DFT results

Calculations on TbTe (Fm-3m) with PBE yield a volume of 29.5 Å³/atom. Measurements on it find a volume of 28.89 Å³/atom (diffraction). Calculations on LaFeReO6 (C2/c) with r2SCAN yield an energy of formation of -2.27 eV/atom. With r2SCAN, we obtain for KNa2CuC4 (R-3m) a calculated band gap of 2.76 eV. Calculations on BiCuSeBr2 (Pnma) with an optimally tuned hybrid (PBE-based) yield a tuned share of exact exchange at short range of 29.6 % and a spread of the Wannier function that it's tuned on of 0.70 Å². Calculations on CaPbFe2O6 (C2/m) with r2SCAN+rVV10 yield a density of 5.50 g/cm³, an energy above competing phases of 181 meV/atom and a cohesive energy of 4.94 eV/atom. Calculations on CsSrBi (P4/nmm) with r2SCAN yield a density of 4.70 g/cm³, an energy above competing phases of -71 meV/atom and a cohesive energy of 2.50 eV/atom. With PBE, we obtain for ScAlO3 (R-3c) a net moment of 0.00 μB/atom. Calculations on KNb2O3N (Pmm2) with r2SCAN+rVV10 yield a volume of 14.7 Å³/atom. With r2SCAN, we obtain for NaCd4As3 (R-3m) a density of 5.90 g/cm³, an energy above competing phases of -9 meV/atom, a cohesive energy of 2.06 eV/atom and a states at Fermi level of 0.00 per eV per atom. With HSE06, we obtain for calcite-type LuBO3 a calculated band gap of 7.00 eV. With PBE, we obtain for La7Ir3 (P63mc) a density of 8.64 g/cm³, an energy above competing phases of -12 meV/atom, a cohesive energy of 5.73 eV/atom and a states at Fermi level of 1.22 per eV per atom. With r2SCAN+U, we obtain for Ca4SnO6 (R-3c) a density of 4.22 g/cm³.